Computed values

formula & space group & case & theory & result & measured \\
\hline
Sr4Cu2Ti2O11 & I4/mmm & - & DFT (r2SCAN) & atomic volume 12.1 A^3/atom & - \\
tetragonal SnMg$_{4}$BaSb$_{2}$ & P4/mmm & - & HSEsol & enthalpy of formation -0.65 eV per atom & - \\
NaYSe2 & C2/m & - & hybrid DFT (HSE06) & calculated band-gap energy 1.87 eV & - \\
trigonal Mg$_{3}$Cd$_{2}$O$_{6}$H$_{2}$ & P$\bar{3}$m1 & - & r2SCAN+rVV10 & enthalpy of formation -2.02 eV per atom & - \\
SnO & R-3 & - & hybrid DFT (HSE06) & calculated band-gap energy 2.19 eV & SnO (P4/nmm): band gap 0.7 eV \\
tetragonal InPd$_{2}$Lu$_{2}$ & P4/mbm & - & DFT (r2SCAN) & enthalpy of formation -0.91 eV per atom & - \\
orthorhombic PdAg$_{2}$O$_{2}$ & Cmmm & - & hybrid DFT (HSE06) & calculated band-gap energy 1.40 eV & - \\
tetragonal IrLiH$_{8}$ & P4$_{2}$/n & - & DFT (r2SCAN) & net magnetic moment μ 0.00 Bohr magnetons per atom & - \\
orthorhombic ZnLi$_{2}$O$_{2}$ & Fdd2 & - & DFT (r2SCAN) & net magnetic moment μ 0.00 Bohr magnetons per atom & - \\
orthorhombic P$_{2}$Se$_{2}$S & Cmc2$_{1}$ & start: r²SCAN & GW (G0W0@r2SCAN) & calculated band-gap energy 1.98 eV & - \\
monoclinic LaBC$_{8}$ & C2/m & - & DFT (PBE) & enthalpy of formation -0.10 eV per atom & - \\
KNaCo4As4 & P4/mmm & - & DFT (r2SCAN) & atomic volume 18.0 A^3/atom & - \\
orthorhombic BiLuO$_{3}$ & Pna2$_{1}$ & - & a fit to the RPA's screening (on r2SCAN's bands) & inverse screening length μ 1.37 Å⁻¹ & - \\
monoclinic PHCl$_{8}$ & Cm & - & r2SCAN+D4 & crystal density 1.91 g/cm³; formation energy ΔE$_{cp}$ relative to the most competing phases -6 meV per atom & - \\
Ca3S2Br2 & R-3m & - & vdW-DF-cx & atomic volume 26.4 A^3/atom & - \\
tetragonal FeAgCsF$_{6}$ & P4/nmm & - & r2SCAN+U & atomic volume 17.4 A^3/atom & FeAgCsF6 (Pnma): volume 16.27 Å³/atom (diffraction) \\